r2SCAN meta-GGA gives RbNb4O5F (P4/mmm) a calculated density of 6.259 g cm⁻³, a mean distance to the closest neighbouring atom of 2.178 Å, a unit-cell edge length a of 4.168 Å, a length of lattice vector c of 8.491 Å and a mean bond length between the Rb site and its 12 nearest neighbours of 2.979 Å.
GGA-PBEsol gives orthorhombic Pb₂O₃ (Cmcm) (-1% uniaxial strain along [100]) a longest Pb–neighbour distance in the first coordination sphere of 2.877 Å and a mean ε_trans of 0.233 %.
rVV10 predicts that rhombohedral Pb₄SSeTe₂ (R3m) (+1% biaxial strain in the (0001) plane) has an effective mass of electrons of 0.12 m0.
GGA-PBEsol gives ThGeS (I4/mmm) (remark: without LO-TO splitting) a maximum zone-center phonon frequency (no LO-TO splitting) of 272 1/cm.
PBE+D3(BJ) gives trigonal PtS₂ (P-3m1) (-1% biaxial strain in the (0001) plane) an ε_zz (z normal to the (0001) plane) of 1.786 %.
GGA-PBE gives hexagonal HCdOCl (P6₃mc) (remark: without LO-TO splitting) a maximum zone-center phonon frequency (no LO-TO splitting) of 3646 1/cm.
GGA-PBEsol gives tetragonal Cu₂GaAlTe₄ (I-4) (+1% biaxial strain in the (001) plane, other dimensions held) a mean distance to the closest neighbouring atom of 2.588 Å, a shortest Te–X distance (X in the first shell) of 2.565 Å and a longest Te–neighbour distance in the first coordination sphere of 2.660 Å.
HSE06@PBE predicts that monoclinic Ge₂SiN₄ (Cc) (-1.5% biaxial strain in the (100) plane) has a calculated band gap of 4.19 eV.
GGA-PBE gives NiCoSi (Pnma) (remark: doubtful: the average over energy may be far from the value at the Fermi level itself, and can even change the other way) an electronic density of states near the Fermi level (within about 0.4 eV) of 0.745 states/eV per atom.
PBEsol+SOC gives B2 InRh an electronic density of states near the Fermi level (within about 0.2 eV) of 0.593 states/eV per atom and a mean Fermi velocity ⟨v_F⟩ of 3.939 10⁵ m/s.
MACE-MPA-0 (machine-learned potential) gives hexagonal KMgBO₃ (P6₃/mmc) a Voigt–Reuss–Hill shear modulus of 38.76 GPa, a Young's modulus E in the Hill approximation of 102.1 GPa and a Poisson's ratio ν_H in the Hill approximation of 0.318.
r2SCAN+D3(BJ) predicts that zinc-blende AlP (F-43m) (remark: without LO-TO splitting) has a maximum zone-center phonon frequency (no LO-TO splitting) of 446 1/cm. In the lab, AlP (F-43m) shows a zone-centre TO phonon of 54.5 meV (zincblende).
GLLB-SC gives CLYC (Cs₂LiYCl₆) (-1% uniaxial strain along [110]) an effective mass of electrons of 1.28 m0.
DFT-LDA predicts that Be12V (I4/mmm) (+1% biaxial strain in the (001) plane) has a total magnetic moment per atom of 0.00 μB/atom.
PET-OMat-S (machine-learned potential) gives L12 Fe₃Ge a mean atomic volume of 12.0 A^3/atom. As measured, Fe3Ge (P63/mmc) has a volume of 12.21 Å³/atom (diffraction).
SevenNet-l3i5 (machine-learned potential) predicts that AlScTa2O8 (P2) (+1% uniaxial strain along [001]) has a mean atomic volume of 11.2 A^3/atom.